Calculated properties

cadmium metagermanate (C2/c, no. 15) by a learned potential, on slabs that it relaxed and DFT didn't → average surface energy of the equilibrium crystal shape from slabs relaxed with a machine-learned potential rather than DFT 0.94 J m-2, percentage area of the dominant form in the equilibrium habit, from slabs optimised with a machine-learned interatomic potential and not DFT 47 %, flatness of the equilibrium crystal shape from slabs relaxed with a machine-learning potential rather than DFT 1.2, Wulff shape elongation (MLIP-relaxed slabs, no DFT relaxation) 1.28, sphericity Ψ of the Wulff construction from slabs optimized with a machine-learned interatomic potential and not with DFT 0.89
Ni3Ir2 (R-3m), (0001) surface, no spin by r2SCAN → surface energy γ 2.3 J m-2
kesterite SnBeCu2Se4, Ni at an interstitial site by the study of a defect (r2SCAN, against HSE06's band edges) → defect formation energy (DFE) with EF at the center of the band gap, under defect-favoring growth conditions 1.59 eV, interstitial formation energy at mid-gap (elemental reference) 1.41 eV
P4O10 (I-43m), no spin by r2SCAN → mean atomic volume 17 Å^3/atom; vs expt.: P4O10 (Pnma): volume 11.69 Å³/atom (diffraction)
Cu16SbP15N32 (I-4, no. 82) by r2SCANh → theoretical band-gap energy 2.7 eV
Nb7Ba8O24 (P-3m1, no. 164), (0001) face by PET-MAD, on structures that it relaxed and DFT didn't (remark: on (0001), nearest to O) → activation energy for dissociative chemisorption of CH4(g) (ML potential energies and geometries) 2.592 eV, ΔE‡(CH4* dissociation, MLIP//MLIP) 2.93 eV, energy of the CH4 dissociation transition state, optimised and evaluated with a machine-learned interatomic potential 2.59 eV
spinel magnesium scandium sulfide by r2SCAN+rVV10 → mean atomic volume 21 Å^3/atom; vs expt.: volume 21.43 Å³/atom (diffraction)
CrSb2S4Br (C2/m, no. 12), neutral missing Cr atom, under chromium-rich conditions by r2SCAN → ΔEf 4.3 eV
Rh7Ba8SbF40 (P-1, no. 2) by r2SCAN → incompressibility 54 GPa
zinc-blende AlAs (F-43m), (110) surface by the study of adsorption in HSE06 (starting from r2SCAN's structures) → HSE06-calculated hydrogen adsorption energy ΔE_H 0.73 eV
calcium polonide (Fm-3m, no. 225) by derived from a search for surface states (r2SCAN+rVV10) → semilocal Eg(surface)/Eg(bulk) 100 %
CuRhZr2 (Fm-3m, no. 225) by r2SCAN → ρ_calc 8.26 g/cm³, formation energy with respect to competing phases 84 meV per atom, atomisation energy per atom 5.63 eV atom⁻¹, DOS(EF) 0.87 per eV per atom